First-principles data

trigonal IrCoAgF6 (#163) | r²SCAN+U | logarithmic volume derivative of the magnetic moment: 0.01 | bulk modulus B: 46.5 GPa
CaPtRhO6 (P-31c) | r2SCAN meta-GGA | logarithmic volume derivative of the magnetic moment: 0.01 | bulk modulus B: 96.6 GPa
hexagonal Co3MnYB (#191) | r2SCAN meta-GGA | logarithmic volume derivative of the magnetic moment: 1.18 | bulk modulus B: 134 GPa
orthorhombic ZnMgLa3 (#63) | r2SCAN meta-GGA | logarithmic volume derivative of the magnetic moment: 1.64 | bulk modulus B: 33.5 GPa
tetragonal GaFeZr4 (#124) | r2SCAN meta-GGA | logarithmic volume derivative of the magnetic moment: 1.38 | bulk modulus B: 110 GPa
tetragonal Ga3Sm5 (#130) | r2SCAN meta-GGA (remark: 4f moments left out) | logarithmic volume derivative of the magnetic moment: -2.98 | bulk modulus B: 53.9 GPa
orthorhombic PtRhVTa (#47) | r2SCAN meta-GGA | logarithmic volume derivative of the magnetic moment: 3.77 | bulk modulus B: 235 GPa
NiInS2 (Cc) | r2SCAN meta-GGA | logarithmic volume derivative of the magnetic moment: 0.40 | bulk modulus B: 70.7 GPa
cubic NiMnV6 (#200) | r2SCAN meta-GGA | logarithmic volume derivative of the magnetic moment: 4.89 | bulk modulus B: 181 GPa
hexagonal CrBa3S5 (#193) | r2SCAN meta-GGA | logarithmic volume derivative of the magnetic moment: 0.23 | bulk modulus B: 45.6 GPa
rhombohedral CaCr3B4O12 (#155) | r²SCAN+U | logarithmic volume derivative of the magnetic moment: 0.38 | bulk modulus B: 172 GPa
tetragonal Sn3Pt4TiLa2 (#115) | r2SCAN meta-GGA | logarithmic volume derivative of the magnetic moment: 2.08 | bulk modulus B: 119 GPa
triclinic Ir5Ru2Co2 (#2) | r2SCAN meta-GGA | logarithmic volume derivative of the magnetic moment: 2.03 | bulk modulus B: 313 GPa
cubic SnCr4Se8 (#216) | r2SCAN meta-GGA | logarithmic volume derivative of the magnetic moment: 0.50 | bulk modulus B: 51.4 GPa
orthorhombic Ni3Er2B6 (#65) | r2SCAN meta-GGA (remark: 4f moments left out) | logarithmic volume derivative of the magnetic moment: 5.71 | bulk modulus B: 201 GPa
tetragonal Zn4TaTi5 (#123) | r2SCAN meta-GGA | logarithmic volume derivative of the magnetic moment: 5.31 | bulk modulus B: 116 GPa
rhombohedral Zr4C2Te (#166) | r2SCAN meta-GGA | logarithmic volume derivative of the magnetic moment: -0.56 | bulk modulus B: 134 GPa
orthorhombic lanthanum manganite | r²SCAN+U | logarithmic volume derivative of the magnetic moment: 0.28 | bulk modulus B: 161 GPa [lab value: bulk modulus 97 GPa (XRD equation of state)]
triclinic Mo2CrLiO8 (#2) | r²SCAN+U | logarithmic volume derivative of the magnetic moment: 0.05 | bulk modulus B: 47.8 GPa
tetragonal CrMo6W (#123) | r2SCAN meta-GGA | logarithmic volume derivative of the magnetic moment: 9.16 | bulk modulus B: 251 GPa
orthorhombic GaMn5 (#65) | r2SCAN meta-GGA | logarithmic volume derivative of the magnetic moment: 0.63 | bulk modulus B: 83.4 GPa
tetragonal Pt8Ni (#139) | r2SCAN meta-GGA | logarithmic volume derivative of the magnetic moment: 1.42 | bulk modulus B: 243 GPa
Ti2Cu3Al (P63/mmc) | r2SCAN meta-GGA | logarithmic volume derivative of the magnetic moment: 0.51 | bulk modulus B: 140 GPa
triclinic Sn2FeLa (#2) | r2SCAN meta-GGA | logarithmic volume derivative of the magnetic moment: 0.64 | bulk modulus B: 66.7 GPa